In experiments on bulk GeO2 (rutile, P42/mnm), the band gap is 4.68 eV (10 K, optical absorption). Calculations on a (100)-oriented rutile GeO₂ surface (P4₂/mnm) (11.1 Å film) with GGA-PBEsol yield a theoretical band-gap energy of 2.1 eV.
Experimentally, PtS2 (1T layered, P-3m1) has a band gap of 1.03 eV (few layers, film, 3.8 nm, 77 K, STS). Calculations on a two-dimensional crystal of PtS₂ (P3̄m1) (3 layers) with r²SCAN yield a theoretical band-gap energy of 0.7 eV.